Crystal; Space group; Case; measured; Method; Result
NbRb3Se2Te2 (100); Fmm2; -; -; r2SCAN+rVV10; specific surface energy 0.28 J/m^2
ε-InSe; P-6m2; S on In's site; -; the study of a defect in DD-RSH-CAM (with r2SCAN+rVV10's lattice and size correction); "donor level below the CBM (DD-RSH-CAM) 1.10 eV; defect acceptor level above the VBM (DD-RSH-CAM) 0.37 eV; depth of the deepest CTL from the closest band edge (DD-RSH-CAM functional) 0.37 eV"
Na2O6SiTe; R3; -; -; G0W0 from r2SCAN; calculated minimum direct gap minus fundamental gap from G0W0, excluding exciton binding 0.15 eV
wurtzite-stannite CdCu2S4Si (110); -; -; -; DFT (r2SCAN); specific surface energy 0.33 J/m^2
B2 MnZn; Pm-3m; -; volume 14.47 Å³/atom (diffraction); DFT (r2SCAN); average volume per atom 14.1 Å³ per atom
IrSbSe4; C2/m; -; -; r2SCAN+rVV10; "ρ_calc 7.08 g/cm³; energy relative to the most stable decomposition products 151 meV per atom; crystal binding energy relative to isolated atoms 3.74 eV atom⁻¹; DOS at the Fermi level 0.36 per eV per atom"
As2Mg2Zn; P3m1; -; -; r2SCAN+rVV10; crystal elongation from the Wulff construction 1.072
AsSiTa (001); P4/nmm; -; -; DFT (r2SCAN); work function φ 5.21 eV
Hg3Mg4P16PbSi8; I-4; -; -; r2SCANh; calculated E_g 0.13 eV
AlAsCdSe; R3m; -; -; r2SCAN+rVV10; average volume per atom 26.1 Å³ per atom
Ba2O5Y2; C2/m; -; -; an optimally tuned hybrid with spin-orbit coupling; calculated E_g 5.05 eV
InAsO3; R3m; -; -; DFT (r2SCAN); net magnetic moment μ 0.00 μB per atom